Simulation summary

## orthorhombic PdSn
MS-PBEl results
remark: doubtful: it includes the strain energy of another functional's geometry
ΔH_f: -0.60 eV atom⁻¹

## tetragonal Pb2SeTe [I41/amd]
rSCAN results
median energy of optical transitions: 2.469 eV

## Ni3Fe [P63/mmc]
r2SCAN+rVV10 results
average DOS within approximately ±0.2 eV of the Fermi level: 0.642 states/eV per atom
near-E_F spin polarization: -59.94 %
maximum local spin moment: 3.176 μB
observed: Ni3Fe (Pm-3m): ordered moment = 2.97 μB (for Fe, neutron diffraction)

## TaW3S4Se4 [Cm], Sb substituting for Se (site 4 of 4), 1 in 8
SevenNet-0 (machine-learned potential) results
remark: doubtful: it includes the strain energy of another functional's geometry
substitution energy E_sub: 1.10 eV

## (11-20)-oriented trigonal Al2BP2As surface [P3m1], 3.7 Å film
TM results
remark: doubtful: it includes the strain energy of another functional's geometry
surface energy γ: 0.74 J m-2

## tetragonal Sr5Ge3 [I4/mcm], As_Ge (9-fold site), 1 in 12
DFT-r2SCAN results
cell length a: 8.140 Å
unit-cell parameter c: 15.79 Å
average nearest-neighbor distance at the doped site: 2.598 Å
volumetric strain based on volume per atom: -0.478 %

## (100)-oriented orthorhombic Sc2SbSe surface [Pnma], 10.2 Å film
DFT-PBEsol results
work function φ: 4.16 eV

## trigonal CaMg5Se6 [P31m]
BLYP results
m_h* (harmonic average over directions): 0.683 m₀

## Mo5Ru8Co [Cm], Pb substituting for Mo (next to 8 Mo and 4 Ru), 1 in 15
optB88-vdW results
average DOS within approximately ±0.4 eV of the Fermi level: 0.990 states/eV per atom

## TiV2, (110) surface slab, about 9 Å thick, with Sc for the outermost Ti
DFT-r2SCAN results
average DOS within approximately ±0.2 eV of the Fermi level: 1.482 states/eV per atom

## In2Ga3P4As [Imm2]
PET-OMAD-S (machine-learned potential) results
compression modulus: 69 GPa

## (11-20)-oriented trigonal MgSnCoF6 surface [P312], 8.0 Å film
DFT-PBEsol results
ionization potential: 5.12 eV